First-principles data

formula; space group; case; method; remark; result; experimental value
Hf3Ti3N4O6; Cm; +2.4% biaxial strain in the (001) plane; DFT-PBEsol; -; "energy relative to the unstrained cell 17.36 meV/atom; mean in-plane stress, positive in tension 9.152 GPa"; -
La₂CdMoO₆; #148; -3% biaxial strain parallel to (0001); DFT-PBEsol; -; "density of states within about 0.2 eV of the Fermi level 0.454 states/eV per atom; spin polarisation near the Fermi level 100 %; largest spin moment on one atom 0.937 μB; mean in-plane stress, positive in tension -8.271 GPa"; -
2H-SiC; P63mc; -2% uniaxial strain along [1-100]; GW (G0W0 from LDA); -; theoretical band gap 3.0 eV; unstrained SiC (2H, P63mc): band gap 3.3 eV (indirect)
BC₂P; #17; -; PBE0@PBE; -; theoretical smallest direct gap 2.272 eV; -
VSi₃; #223; -; DFT-PBE; -; net moment 0.3 μB per atom; -
ordered Sc₀.₅In₀.₅N; #166; -3.6% biaxial strain parallel to (0001); DFT (LDA); -; lowest optical phonon at the zone centre (negative if imaginary) 146.1 cm⁻¹; -
LiAg3; Pm-3m; -; DFT (r2SCAN); without LO-TO splitting; top optical phonon 294 cm⁻¹; -
W₂Mo₂S₃Se₅; #156; -; PBE+D3(BJ); -; volume 19 Å³ per atom; -
Ba6ZrSnO2; P4/mmm; +2% uniaxial strain along [001]; PET-MAD-S 1.6 (machine-learned potential); -; volume 34 Å³ per atom; -
HgSiN₂; #156; under 5 GPa pressure; DFT (r2SCAN); doubtful; density of states within about 0.2 eV of the Fermi level 0.055 states/eV per atom; -
Sn; P63/mmc; -; DFT-PBEsol; -; elastic Debye temperature 201.3 K; Sn (phase not stated): Debye temperature 200 K (metallic tin)
SbAs₇; #6; +0.5% biaxial strain parallel to (100); PBE+D3(BJ); -; "longest distance from Sb to its first shell of neighbours 2.697 Å; strain normal to the (100) plane -0.460 %"; -
YScHf₂O₇; #5; -; RPBE; doubtful; hole mass (harmonic mean over directions) 2.071 m_e; -
ordered In₀.₅Al₀.₅P; #160; fixed GaAlP₂ cell; PBE+D3(BJ); -; theoretical band gap 1.1 eV; In0.5Al0.5P (zincblende random alloy, F-43m): smallest direct gap 2.6 eV (film, low-temperature optical absorption)
Ba₂NiB₆O₁₂; #148; -; rev-vdW-DF2; doubtful; hole mass (harmonic mean over directions) 6.293 m_e; -
ordered Sn₀.₅Ge₀.₅O₂; #65; -; GW (G0W0 from PBE); -; theoretical smallest direct gap 2.698 eV; -
Li₂Mg₄CoAu; #166; uniaxial [0001] strain of +1.2%; DFT-PBEsol; -; "lattice constant a 4.506 Å; lattice constant c 22.48 Å; density 4.625 g/cm³; mean distance to the nearest neighbour 2.723 Å; shortest distance from Li to its first shell of neighbours 2.723 Å; longest distance from Li to its first shell of neighbours 3.216 Å"; -
GaAlP2; R3m; at 6 GPa; revPBE+D3(BJ); doubtful: the k-points may have missed a band edge, or a crossing of bands; mean electron mass 0.37 electron masses; -
HfSe₂O₆; #14; -; SevenNet-l3i5 (machine-learned potential); -; volume 17 Å³ per atom; -
SnAsGe₂; #25; under 2 GPa pressure; DFT (LDA); doubtful; density of states within about 0.2 eV of the Fermi level 0.370 states/eV per atom; -
InGa2Al3N6; P31m; -; PET-MAD-S 1.6 (machine-learned potential); -; volume 12 Å³ per atom; -
BaSrRu₂O₆; #123; -; DFT-PBE; -; "lattice constant a 4.010 Å; lattice constant c 8.012 Å; density 6.741 g/cm³; mean distance to the nearest neighbour 2.160 Å"; -
Ga₅AlAs₆; #146; +3.6% biaxial strain parallel to (0001); DFT-PBE; -; strain normal to the (0001) plane -1.263 %; -
Bi₂SSeTe; -; sheet, under an in-plane biaxial strain of +1.5%; PBE+D3; -; lowest optical phonon at the zone centre (negative if imaginary) 42.67 cm⁻¹; -
Al3PAs2; Imm2; at 6 GPa; CHGNet 0.3.0 (machine-learned potential); -; volume 21 Å³ per atom; -
TaNbAsP; #156; applied [112̄0]–[0001] shear of +3.6%; RPBE; doubtful; mean Fermi velocity 2.888 10⁵ m/s; -
Hf2ZrTiO8; I-42m; -1.6% uniaxial strain along [100]; DFT-PBE; -; "hole mass (harmonic mean over directions) 1.701 m_e; energy relative to the unstrained cell 1.903 meV/atom; uniaxial stress, positive in tension -3.556 GPa"; -
BiVO₄; #65; -; DFT-PBE; -; "shear modulus (Hill average) 59.65 GPa; Young's modulus (Hill average) 158.0 GPa; Poisson's ratio (Hill average) 0.324; longitudinal speed of sound in a polycrystal 5.794 km/s; transverse speed of sound in a polycrystal 2.956 km/s; elastic Debye temperature 418.0 K"; -
ordered CoP₀.₅As₀.₅; #26; -3.6% biaxial strain parallel to (001); DFT-PBEsol; -; volume 12 Å³ per atom; -
ZrSi₃O₈; #42; -; DFT (r2SCAN); -; mean electron mass 0.74 electron masses; -
Hf3ZrO8; P1; +0.75% shear strain between [010] and [001]; DFT-PBEsol; -; mean electron mass 1.34 electron masses; -
GaB4P5; Cm; -; DFT-PBEsol; without LO-TO splitting; top optical phonon 764 cm⁻¹; -